Computed values

Calculations on CO2 in Pa-3 with vdW-DF-cx yield a bulk modulus B_0 of 11 GPa. Experimentally, it has a bulk modulus of 8 GPa (from measured speeds of sound). With PET-OMAD-S (machine-learned potential), we obtain for As1 Bi1 Ga2 in I-42d a bulk modulus B_0 of 50 GPa. With MACE-MPA-0 (machine-learned potential), we obtain for AlB2-type MnB2 in P6/mmm (remark: not the ground state; doubtful: it relaxed to a cell whose proportions differ from the given one's by over 8%) a bulk modulus B_0 of 247 GPa. Measurements on it find a bulk modulus of 169.9 GPa (powder, X-ray diffraction in a diamond anvil cell). Calculations on Ru2Ge in P-62m with HSE yield a bulk modulus B_0 of 259 GPa. Calculations on Lu3 O1 in P63/mcm with r²SCAN yield a bulk modulus B_0 of 76 GPa. Calculations on Al3 Co3 Cu1 Ir1 in P4mm with MACE-MPA-0 (machine-learned potential) yield a bulk modulus B_0 of 187 GPa. With HSE, we obtain for Co1 Li1 Si1 Zr1 in F-43m (cell parameters taken from LiZrIrSi) a bulk modulus B_0 of 88 GPa. Calculations on Ag1 F4 Pd1 in C2/m with HSE yield a bulk modulus B_0 of 50 GPa. With HSE, we obtain for Pd1 Ta1 in R-3m a bulk modulus B_0 of 204 GPa. Calculations on Cr1 Hf3 N6 Ta2 in C2/m with PET-OMat-S (machine-learned potential) yield a bulk modulus B_0 of 259 GPa. With PET-OMAD-S (machine-learned potential), we obtain for ordered InP0.25Sb0.75 in I-42m (cell parameters taken from In4AsSb3) a bulk modulus B_0 of 40 GPa. Calculations on Ba1 Pd1 Zn3 in Pm-3m with GGA-PBEsol yield a bulk modulus B_0 of 62 GPa. Calculations on C4 Hf1 Nb2 W1 in R3m with GGA-PBEsol yield a bulk modulus B_0 of 319 GPa. With r²SCAN, we obtain for Cu2 Mo1 in I4/mmm a bulk modulus B_0 of 199 GPa. With HSE, we obtain for Ag8Zr in I4/mmm a bulk modulus B_0 of 92 GPa. Calculations on O2 Se1 in P1 with BEEF-vdW yield a bulk modulus B_0 of 14 GPa. With MACE-MPA-0 (machine-learned potential), we obtain for Cd1 Mn3 Se2 Te2 in R3m (remark: not the ground state) a bulk modulus B_0 of 40 GPa. With GGA-PBEsol, we obtain for Te in Pm-3m a bulk modulus B_0 of 58 GPa. In experiments on Te (P3121), the bulk modulus is 23 GPa (298 K, isothermal). With r²SCAN, we obtain for LuNi2TaO6 in R3 a bulk modulus B_0 of 180 GPa. With MACE-MPA-0 (machine-learned potential), we obtain for Pt1 Pu1 in R-3m (remark: not the ground state) a bulk modulus B_0 of 114 GPa. Calculations on NbMnIrAl in F-43m with GGA-PBEsol yield a bulk modulus B_0 of 245 GPa. With GGA-PBEsol, we obtain for Hg3 Se5 Te1 Zn3 in P3m1 a bulk modulus B_0 of 54 GPa. With PET-MAD-S 1.6 (machine-learned potential), we obtain for zincblende HgSe a bulk modulus B_0 of 46 GPa. In experiments on HgSe (F-43m), the bulk modulus is 48.3 GPa. Calculations on As1 O6 Sr1 Ta1 in P312 with MACE-MPA-0 (machine-learned potential) yield a bulk modulus B_0 of 94 GPa.